Calculated properties

Task: estimate the DFT (r2SCAN) result for MgCd5S6 in C222.
Answer: mean atomic volume 24.9 Å³/atom

Q: What does MACE-MPA-0 (machine-learned potential) give for cubic BaTiO3 in Pm-3m?
A: The mean atomic volume is 13.1 Å³/atom.
When BaTiO3 (Pm-3m) is measured, the volume is 13.61 Å³/atom (diffraction).

Task: estimate the DFT (PBEsol) result for Co2Pd6Ni in Fmmm (-0.75% biaxial strain in the (001) plane).
Answer: mean atomic volume 13.2 Å³/atom

Q: What does PET-MAD-S 1.6+D3(BJ) (machine-learned potential) give for C18H18Br2N2O2 in P-1 (P = 1 GPa)?
A: The mean atomic volume is 9.4 Å³/atom.
When C18H18Br2N2O2 (P-1) at ambient pressure is measured, the volume is 10.70 Å³/atom (296 K, diffraction).

Q: What does DFT (r2SCAN) give for YTeF in P6_3/mmc (under uniaxial strain of +3.6% in the [11-20] direction)?
A: The mean atomic volume is 24.9 Å³/atom.

Task: estimate the SevenNet-l3i5 (machine-learned potential) result for HfPdNi2Si4 in Pm.
Answer: mean atomic volume 14.0 Å³/atom

Task: estimate the DFT (PBEsol) result for ordered ScAs0.5Sb0.5 in R-3m (+1.5% (10-10) biaxial strain).
Answer: mean atomic volume 22.4 Å³/atom

Task: estimate the r²SCAN+D3(BJ) result for Zr4SnS10 in C2/m.
Answer: mean atomic volume 22.8 Å³/atom

Q: What does DFT (r2SCAN) give for Zr2Ti3Ge4 in P2_1/c?
A: The mean atomic volume is 17.1 Å³/atom.

Q: What does DFT (LDA) give for In2SeS in P-3m1?
A: The mean atomic volume is 26.3 Å³/atom.

Task: estimate the DFT (PBEsol) result for PtCuAl in Imma (P = 5 GPa).
Answer: mean atomic volume 12.9 Å³/atom

Task: estimate the DFT (PBEsol) result for Sc3IrO6 in R-3.
Answer: mean atomic volume 11.6 Å³/atom

Task: estimate the DFT (r2SCAN) result for MgPd3 in Pmmn (P = 3 GPa).
Answer: mean atomic volume 15.0 Å³/atom

Q: What does DFT (LDA) give for Na3SeO4F in I4/mcm?
A: The mean atomic volume is 12.1 Å³/atom.

Q: What does DFT (PBEsol) give for K2NaYb3S6 in C2/m?
A: The mean atomic volume is 23.6 Å³/atom.

Q: What does DFT (r2SCAN) give for Pb5Bi2O2 in P4/mmm?
A: The mean atomic volume is 27.2 Å³/atom.